First-principles data

compound; space group; experiment; method; remark; result
KCo4O8; I4/m; -; r2SCAN; the magnetic order is undecided; lead of parallel spins over the best other order -1.8 meV per magnetic atom
orthorhombic HfIBr2; Amm2, no. 38; -; HSEsol; -; theoretical band gap 0.8 eV
tetragonal GaLiSi2N4; I-4, no. 82; -; r2SCAN; -; "density 3.99 g/cm³; energy above competing phases 26 meV/atom; cohesive energy 5.24 eV/atom"
monoclinic In3CuPtMg; C2, no. 5; -; PBE; -; "density 8.66 g/cm³; cohesive energy 3.20 eV/atom; states at Fermi level 0.36 per eV per atom"
orthorhombic HgTl2S2; Cmce, no. 64; -; rev-vdW-DF2; -; magnetic moment 0.0 μB per atom
cubic UAs2; Fm-3m, no. 225; UAs2 (P4/nmm): volume = 21.15 Å³/atom (diffraction); PBE; -; volume 24 Å³ per atom
hexagonal Ti2SbS; P6_3/mmc, no. 194; -; PBE; -; "shear modulus 66 GPa; Young's modulus 166 GPa"
orthorhombic CuGd2KS4; Cmcm, no. 63; -; r2SCAN; -; theoretical least direct gap 1.29 eV